1. (101) ThCr2Si2-type LaNi<sub>2</sub>As<sub>2</sub> surface, d<sub>slab</sub> = 11.4 Å: DFT (PBEsol) density of electronic states g(E) within roughly 0.2 eV on either side of the Fermi level 0.717 states/eV per atom
2. Au<sub>4</sub>Al [R-3m], indium dopant on an aluminum site (In<sub>Al</sub>), 1 out of 7: r2SCAN meta-GGA density of electronic states g(E) within roughly 0.4 eV on either side of the Fermi level 0.285 states/eV per atom
3. cubic perovskite SrTiO<sub>3</sub>, lanthanum dopant on a strontium site (La<sub>Sr</sub>), 1 out of 8: AM05 (remark: doubtful: it includes the strain energy of another functional's geometry) ΔE<sub>sub</sub> -0.96 eV
4. Sc<sub>2</sub>O<sub>2</sub>S [P6<sub>3</sub>/mmc], titanium dopant on a scandium site (Ti<sub>Sc</sub>), doped with 25% titanium: DFT (PBEsol) total spin magnetic moment of the cell 0.951 μ_B, max. atomic spin moment m<sub>s</sub> 0.769 μ_B
5. SnSSe [C2/m], freestanding sheet, 2 layers thick: r2SCAN+D3(BJ) CBM depth below vacuum 5.29 eV
6. InGaAl2O6 [R3], neutral Al vacancy (site 2 of 2), 40-atom cell: AM05 total spin magnetic moment of the cell 3 μ_B, max. atomic spin moment m<sub>s</sub> 0.409 μ_B
7. (010) ordered Si<sub>2.5</sub>Ge<sub>1.5</sub>C surface [Cm], d<sub>slab</sub> = 5.3 Å: r2SCAN meta-GGA (remark: doubtful: the cell's symmetry or starting geometry may have kept it from a lower structure) computed band gap E<sub>g</sub> 0.00 eV
8. ordered Mg<sub>0.5</sub>Zn<sub>0.5</sub>O [R3m]: PBE+D3 computed band gap E<sub>g</sub> 1.75 eV; vs measured: Mg0.5Zn0.5O (alloy, P63mc): band gap = 4.5 eV (film)
9. Ta3Se3S [Cm]: MACE-MPA-0 (machine-learned potential) (remark: doubtful: the cell and its end members may not have kept one structure) alloy formation enthalpy from the C2/m parent compounds Ta<sub>3</sub>S<sub>4</sub> and Ta<sub>3</sub>Se<sub>4</sub> 31.70 meV per atom
10. SiP [C2/m], freestanding sheet, 3 layers thick: rVV10 CBM depth below vacuum 4.18 eV
11. (11-20) In<sub>2</sub>NP surface [P3m1], d<sub>slab</sub> = 9.5 Å: DFT (PBE) CBM depth below vacuum 4.58 eV
12. SrMgSnZrO6 [I-4]: r2SCAN meta-GGA ΔE<sub>f</sub> -2.83 eV atom⁻¹